Calculations on YAlN2 (P4/mmm, no. 123) with DFT-r2SCAN (remark: without LO-TO splitting) yield a highest phonon wavenumber at q = 0 (without LO–TO splitting) of 628 cm⁻¹. With DFT-PBEsol, we obtain for HfZrO4 (Cmmm) (remark: without LO-TO splitting) a highest phonon wavenumber at q = 0 (without LO–TO splitting) of 782 cm⁻¹. Calculations on marcasite-type ruthenium diantimonide (Pnnm, no. 58) ((100) in-plane biaxial strain of +1.5%) with PET-OMat-S (machine-learned potential) (remark: without LO-TO splitting) yield a highest phonon wavenumber at q = 0 (without LO–TO splitting) of 227 cm⁻¹. With DFT-PBEsol, we obtain for InGa2P2As (P3m1, no. 156) (under 4 GPa pressure) (remark: without LO-TO splitting) a highest phonon wavenumber at q = 0 (without LO–TO splitting) of 372 cm⁻¹. With PET-MAD-S 1.6 (machine-learned potential), we obtain for HfZr (P-6m2, no. 187) (+3% biaxial (0001) strain at constant perpendicular cell length) (remark: without LO-TO splitting) a highest phonon wavenumber at q = 0 (without LO–TO splitting) of 125 cm⁻¹. With PBE+D3(BJ), we obtain for lithium indate (LiInO2) (R-3m, no. 166) (uniaxial strain ε = +1.5% along [0001]) (remark: without LO-TO splitting) a highest phonon wavenumber at q = 0 (without LO–TO splitting) of 476 cm⁻¹. Measurements on MoSSe (Janus 2H-type monolayer, P3m1) find a highest zone-centre phonon of 441 cm⁻¹ (monolayer, 298 K, Raman). Calculations on MoSSe (P-3m1, no. 164) ((0001) in-plane biaxial strain of -1.5%) with GFN1-xTB (tight binding) (remark: doubtful: it relaxed to a cell whose proportions differ from the given one's by over 8%; without LO-TO splitting) yield a highest phonon wavenumber at q = 0 (without LO–TO splitting) of 376 cm⁻¹. With r²SCAN+rVV10, we obtain for RuSi2 (Fm-3m, no. 225) (remark: without LO-TO splitting) a highest phonon wavenumber at q = 0 (without LO–TO splitting) of 271 cm⁻¹. With DFT-PBEsol, we obtain for GaBP2 (R3m) (remark: without LO-TO splitting) a highest phonon wavenumber at q = 0 (without LO–TO splitting) of 722 cm⁻¹. Calculations on CaMg2Sb2 (P-3m1, no. 164) (uniaxial strain ε = +0.5% along [11-20]) with DFT-PBE (remark: without LO-TO splitting) yield a highest phonon wavenumber at q = 0 (without LO–TO splitting) of 240 cm⁻¹. With GFN1-xTB (tight binding), we obtain for B2NP (R3m, no. 160) ((0001) in-plane biaxial strain of -1%) (remark: without LO-TO splitting) a highest phonon wavenumber at q = 0 (without LO–TO splitting) of 963 cm⁻¹. Measurements on NaInS2 (rhombohedral layered, R-3m) find a highest zone-centre phonon of 293 cm⁻¹ (film, 300 K, Raman). With DFT-PBEsol, we obtain for NaInS2 (R-3m) (+3% biaxial strain in the (0001) plane, other dimensions held) (remark: without LO-TO splitting) a highest phonon wavenumber at q = 0 (without LO–TO splitting) of 264 cm⁻¹. Calculations on LaYTi2O6 (P-3m1) with MACE-MPA-0 (machine-learned potential) (remark: without LO-TO splitting) yield a highest phonon wavenumber at q = 0 (without LO–TO splitting) of 607 cm⁻¹. With DFT-PBEsol, we obtain for antiperovskite Li3OF (remark: without LO-TO splitting) a highest phonon wavenumber at q = 0 (without LO–TO splitting) of 759 cm⁻¹. With PET-OMat-S (machine-learned potential), we obtain for Hf3NiSi4 (Pm, no. 6) (remark: without LO-TO splitting) a highest phonon wavenumber at q = 0 (without LO–TO splitting) of 417 cm⁻¹. With PET-OMat-S (machine-learned potential), we obtain for disilver selenide (Ag2Se) (I4/mmm, no. 139) ((001) in-plane biaxial strain of -1%) (remark: without LO-TO splitting) a highest phonon wavenumber at q = 0 (without LO–TO splitting) of 67 cm⁻¹. In the lab, InP (zinc blende (B3), F-43m) shows a highest zone-centre phonon of 306.9 cm⁻¹ (confocal micro-Raman). Calculations on InP (I4/mcm) with DFT-PBEsol (remark: without LO-TO splitting) yield a highest phonon wavenumber at q = 0 (without LO–TO splitting) of 287 cm⁻¹. In experiments on ScN (Fm-3m), the highest zone-centre phonon is 340.7 cm⁻¹ (film, spectroscopic ellipsometry). Calculations on rock-salt ScN (Fm-3m) with DFT (LDA) (remark: without LO-TO splitting) yield a highest phonon wavenumber at q = 0 (without LO–TO splitting) of 315 cm⁻¹. Calculations on HgZnS2 (P3m1, no. 156) with DFT (LDA) (remark: without LO-TO splitting) yield a highest phonon wavenumber at q = 0 (without LO–TO splitting) of 338 cm⁻¹. Calculations on BiAlSb2 (P-4m2, no. 115) with r²SCAN+rVV10 (remark: without LO-TO splitting) yield a highest phonon wavenumber at q = 0 (without LO–TO splitting) of 287 cm⁻¹. With DFT-r2SCAN, we obtain for TiZrN2 (P4/mmm) (remark: without LO-TO splitting) a highest phonon wavenumber at q = 0 (without LO–TO splitting) of 571 cm⁻¹. Calculations on B7N6P (I-4m2) with PET-OMAD-S (machine-learned potential) (remark: without LO-TO splitting) yield a highest phonon wavenumber at q = 0 (without LO–TO splitting) of 1189 cm⁻¹. Measurements on unstrained LiH (Fm-3m) find a highest zone-centre phonon of 590.4 cm⁻¹ (zone-centre TO phonon). Calculations on lithium hydride (LiH) (Fm-3m, no. 225) (strained +5.4% in shear between [110] and [001]) with DFT-PBEsol (remark: without LO-TO splitting) yield a highest phonon wavenumber at q = 0 (without LO–TO splitting) of 630 cm⁻¹. Calculations on Cd2SSe (P4/mmm, no. 123) (uniaxial strain ε = +1.6% along [001]) with PBEsol+SOC (remark: without LO-TO splitting) yield a highest phonon wavenumber at q = 0 (without LO–TO splitting) of 185 cm⁻¹.